DFT results

Ba2Pt3 (space group Cmce) | r2SCAN+rVV10 | rigidity modulus: 27 GPa | elastic modulus: 74 GPa
TiAg2Au (space group P4/nmm) | r2SCAN meta-GGA | rigidity modulus: 38 GPa | elastic modulus: 102 GPa
LaBeGe (space group P63/mmc) | r2SCAN meta-GGA | magnetic moment: 0.19 Bohr magnetons per atom
Y₃TaO₇ (space group Cmcm, No. 63) | r2SCAN meta-GGA | volume per atom: 13.2 A^3/atom; vs observed: Y3TaO7 (C2221): volume = 13.17 Å³/atom (diffraction)
Ni3B (space group Pnma) | RPBE (remark: +2.20 eV and +1.37 eV on other faces) | energy of carbon adsorption with the revised Perdew–Burke–Ernzerhof (RPBE) functional: 2.10 eV
Sc₂MoGaC₂ (space group P6₃/mmc, No. 194), He interstitial | r2SCAN meta-GGA | single-atom helium binding energy in the host: -1.25 eV | V(host + one He atom) − V(host): 4.6 Å^3 | change in total magnetization of the cell upon insertion of one He atom: 0.00 μ_B
Co₅Ga₄As₂ (space group R-3m, No. 166) | r2SCAN meta-GGA | bulk modulus B_0: 50 GPa
Au₃Ti₆N₄(0001) surface (space group P3m1, No. 156) | r2SCAN meta-GGA (remark: on the first side of (0001), next to Au) | r2SCAN H₂O* dissociation barrier: 1.80 eV | r2SCAN H₂O(g) dissociative chemisorption barrier: 1.54 eV | dissociative chemisorption energy of H₂O with fragments on neighbouring sites at the r²SCAN level: 1.23 eV | TS energy for H₂O bond scission calculated with the r2SCAN meta-GGA: 1.54 eV
AgCdBeAlS4 (space group Pc) | r2SCAN+rVV10 | formation energy per atom: -0.94 eV per atom
InAl₄N₅ (space group Cmc2₁, No. 36) | r2SCAN meta-GGA | ρ: 4.31 g cm⁻³ | signed distance to the hull of all other phases (positive above): 24 meV/atom | cohesive energy of the solid: 5.37 eV per atom
KSrBiMoO₆(100) surface (space group Pna2₁, No. 33) | r2SCAN meta-GGA | E_surf: 0.29 J/m^2
Sr2GeO4 (space group Fddd) | HSE06 hybrid DFT | calculated energy gap: 5.23 eV
KMg₂ScO₄(001) surface (space group P2/m, No. 10) | r2SCAN+rVV10 | ionization potential (semilocal DFT): 1.12 eV | electron affinity (semilocal DFT): -3.50 eV
Ni₂Pd₄Cu₃In₃ (space group P4/mmm, No. 123) | r2SCAN meta-GGA | formation energy per atom: -0.24 eV per atom
KBa4Sr3Bi3Te3 (space group R3), (4-3-11) surface | r2SCAN+rVV10 | E_surf: 0.59 J/m^2
CsAgTe (space group P-1), (1-11) surface | r2SCAN+rVV10 | E_surf: 0.34 J/m^2
K₂FeTiO₄ (space group Pca2₁, No. 29) | r2SCAN+U | magnetic moment: 0.00 Bohr magnetons per atom
AlTaO₄ (space group I4₁md, No. 109), F interstitial | the study of a defect (r2SCAN, against HSE06's band edges) | defect formation energy (DFE) with E_F at the center of the band gap, under defect-favoring growth conditions: 3.13 eV | formation energy of interstitial F at mid-gap, referenced to elemental F: 0.17 eV
hexagonal Laves phase MoBe₂(11-20) surface | r2SCAN meta-GGA | work function: 4.83 eV
SrIr₂As₂ (space group P3₂21, No. 154) | r2SCANh | formation energy per atom: -0.79 eV per atom
K₃Zn₂(OH)₂F₅ (space group C2, No. 5) | HSE06 hybrid DFT | calculated energy gap: 5.86 eV
Ca₃Au₄(BF₄)₂F₂₄ (space group P3, No. 143) | HSE06 hybrid DFT | calculated minimum direct band gap: 4.23 eV
V4CoNi3Cu4 (space group P4mm), (001) surface | RPBE | energy of hydrogen adsorption with the revised Perdew–Burke–Ernzerhof (RPBE) functional: -0.05 eV | energy of sulfur adsorption with the revised Perdew–Burke–Ernzerhof (RPBE) functional: -1.65 eV | RPBE adsorption energy of H relative to that of S: 1.60 eV
AlNbO₃ (space group Cm, No. 8) | r2SCAN meta-GGA | bulk modulus B_0: 201 GPa
Ra2S (space group P-3m1), (01-13) surface | r2SCAN+D4 | work function: 2.32 eV
Sc3HfN (space group P63/mmc), interstitial He | r2SCAN meta-GGA | single-atom helium binding energy in the host: -1.51 eV | V(host + one He atom) − V(host): 3.5 Å^3 | change in total magnetization of the cell upon insertion of one He atom: 0.16 μ_B
BaBiO₃ (space group R3, No. 146) | r2SCAN meta-GGA | calculated energy gap: 2.00 eV
NaBa₃TaO₆ (space group R-3c, No. 167) | r2SCAN meta-GGA | weighted surface energy γ̄ (Wulff shape): 0.89 J/m^2 | proportion of the equilibrium particle surface occupied by the dominant facet type: 43 % | flatness of the Wulff construction: 1 | elongation of the crystal's equilibrium form: 1.13 | sphericity of the equilibrium crystal shape: 0.95 | 5 nm particle formation energy: -2.868 eV per atom
CuMg2P2N5 (space group Cmc21) | r2SCAN meta-GGA | magnetic moment: 0.00 Bohr magnetons per atom
Co₃Si (space group Fm-3m, No. 225) | r2SCAN meta-GGA | magnetic moment: 1.07 Bohr magnetons per atom
Ti₇Ir₂C₆ (space group P-3m1, No. 164) | r2SCAN meta-GGA | volume per atom: 11.2 A^3/atom
CaY3Si4 (space group Pmmn) | r2SCAN meta-GGA | rigidity modulus: 62 GPa | elastic modulus: 149 GPa